Calculated properties

According to rVV10, Al1 I6 Ti1 [R3] has a volume of 35.8 Å³/atom.
At the GGA-PBEsol level, fcc Co (P = 5 GPa) shows a net spin moment of 1.61 μB per atom. Measurements on Co (fcc, Fm-3m) at ambient pressure find a saturation moment per atom of 1.7 μB (approximate value).
At the r²SCAN level, C1 Si1 [Cm] shows a cell parameter a of 16.20 Å, a lattice parameter b of 3.085 Å, a cell parameter along the c axis of 5.428 Å, a calculated density of 3.121 g cm⁻³, an avg. NN distance r<sub>NN</sub> of 1.826 Å and a cell angle beta (conventional cell) of 109.3 degrees. When C1 Si1 (α (hexagonal), P63mc) is measured, the density is 3.21 g/cm³.
According to MACE-MPA-0 (machine-learned potential), Ag2 La1 [Imma] has a volume of 24.9 Å³/atom.
According to rev-vdW-DF2, C5 Ge3 [Cm] has a minimum first-shell distance around C of 1.354 Å and a longest C–X distance (X = first-shell neighbor) of 1.773 Å.
At the GGA-PBE level, ordered Na<sub>1.5</sub>Li<sub>1.5</sub>P [P3m1] shows a calculated density of 1.617 g cm⁻³, an avg. NN distance r<sub>NN</sub> of 2.688 Å, a cell parameter a of 4.675 Å, a cell parameter along the c axis of 8.234 Å and an average distance from the P site to its 11 nearest neighbors of 2.892 Å.
At the r²SCAN level, Cs1 H2 O4 P1 [P2<sub>1</sub>] shows a calculated direct gap E<sub>g</sub>,dir of 6.059 eV.
According to LDA, NaH [Fm-3m] has an orientationally averaged electronic relative permittivity ε<sub>r</sub>,∞ of 3.341.
At the PET-MAD-S 1.6 (machine-learned potential) level, Fe1 Li1 P1 [P4/nmm] (uniaxially strained by +1.5% along [001]) (remark: without LO-TO splitting) shows a highest Γ-point phonon frequency of 410 cm^-1.
At the HSE level, ilmenite NaSbO<sub>3</sub> [R-3] (under biaxial strain of +1% in the (0001) plane, other dimensions fixed) shows a calculated VBM–CBM gap of 4.29 eV. As measured, unstrained NaSbO3 (ilmenite, R-3) has a band gap of 3.6 eV.
According to GGA-PBEsol, In2GaAlP4 [Pmm2] has a calculated density of 4.118 g cm⁻³, an avg. NN distance r<sub>NN</sub> of 2.417 Å, a cell parameter a of 4.000 Å, a lattice parameter b of 8.001 Å, a cell parameter along the c axis of 5.673 Å and an average distance from the P site to its 4 nearest neighbors of 2.454 Å.
According to HSE06@PBE, ordered Ge<sub>0.25</sub>Si<sub>0.75</sub>O<sub>2</sub> [P3m1] has a calculated VBM–CBM gap of 6.76 eV.
According to LDA, C1 N3 Zr4 [Cmmm] (-0.75% isotropic strain within the (001) plane) has a DOS within ~0.2 eV of E<sub>F</sub> of 0.289 states/eV per atom.
At the TPSS level, InGaPSb [R3m] (remark: doubtful: it includes the strain energy of another functional's geometry) shows a formation energy from the elements of -0.17 eV per atom.
According to SevenNet-l3i5 (machine-learned potential), Au1 In1 Se1 Te1 [P3m1] has a bulk modulus B<sub>0</sub> of 44 GPa.
According to PBE0, Pb3ZrTi2O9 [P4mm] (+2.4% uniaxial strain along [001]) has a calculated direct gap E<sub>g</sub>,dir of 4.582 eV.
According to GGA-PBEsol, SnGe7 [Amm2] (-2% uniaxial strain along [100]) has a longest Sn–X distance (X = first-shell neighbor) of 2.595 Å and a mean strain normal to the load axis of 0.531 %.
According to GGA-PBEsol, Ga2 Ge1 Mg1 N4 [Pmm2] (-1% isotropic strain within the (001) plane) has a lowest Γ-point phonon frequency excluding acoustic modes (imaginary reported as negative) of 133.9 cm^-1.
At the SevenNet-0 (machine-learned potential) level, ordered InP<sub>0.2</sub>As<sub>0.8</sub> [I-4] shows a formation energy from the elements of -0.22 eV per atom.
According to RPBE, Al2 Cd1 O6 Si1 [P-6m2] (remark: doubtful: it includes the strain energy of another functional's geometry) has a formation energy from the elements of -1.71 eV per atom.
At the GGA-PBEsol level, C2 Li2 Mg1 O6 [R-3] shows a static ε<sub>r</sub> of 8.1.
According to GGA-PBEsol, Ag2 Co1 [P-3m1] (remark: not the ground state) has a formation energy from the elements of 0.33 eV per atom.
According to r2SCAN+D3(BJ), Ga2 N1 P1 [P3m1] has a DOS within ~0.4 eV of E<sub>F</sub> of 0.151 states/eV per atom.
At the PET-OMat-S (machine-learned potential) level, Al1 Hf2 O8 V1 [I-4] (under biaxial strain of +3.6% in the (001) plane, other dimensions fixed) shows an energy difference ΔE with respect to the unstrained lattice of 42.89 meV/atom and a mean in-plane normal stress in the tension-positive convention of 16.77 GPa.
According to GGA-PBE, Ta4NbWCN5 [Pm] (+2.25% uniaxial strain along [010]) has a volume of 11.7 Å³/atom.
According to HSE06@PBE, Bi1 Nb1 O4 [P-4m2] has a calculated VBM–CBM gap of 2.18 eV. In experiments on Bi1 Nb1 O4 (Pnna), the optical gap is 3.08 eV (at an unstated temperature, by diffuse reflectance, on a polycrystal).
At the GGA-PBE level, ordered Ba<sub>0.5</sub>Sr<sub>0.5</sub>TaO<sub>3</sub> [Amm2] shows a volume of 13.7 Å³/atom.
At the HSE level, SiGe [P3m1] shows a calculated VBM–CBM gap of 1.07 eV. Measurements on Si0.5Ge0.5 (alloy, amorphous) find an optical gap of 1.45 eV (film, hydrogenated a-Si,Ge:H, about 50 at.% Ge, glow discharge, Tauc plot).
At the GGA-PBEsol level, MnB2 [P6/mmm] (+2.25% biaxial strain in the (0001) plane) shows a volume of 7.7 Å³/atom. In experiments on unstrained MnB2 (P6/mmm), the volume is 7.93 Å³/atom (diffraction).
According to r²SCAN, CdS [P63mc] has a static ε<sub>r</sub> of 9.0. Measurements on CdS (hexagonal, P63mc) find a static permittivity of 9.1 (298 K).
According to HSE, ordered MoSe<sub>1.25</sub>Te<sub>0.75</sub> [Pm] (-0.5% isotropic strain within the (001) plane) has a calculated VBM–CBM gap of 1.09 eV.
At the MACE-MPA-0 (machine-learned potential) level, O6 Pb1 Sr1 Ti2 [Imm2] (uniaxially strained by +3% along [001]) shows a maximum zone-centre phonon frequency ω<sub>max</sub> of the modelled cell of 784.5 cm^-1, an energy difference ΔE with respect to the unstrained lattice of 4.456 meV/atom and a uniaxial stress (+ tensile, − compressive) of 3.464 GPa.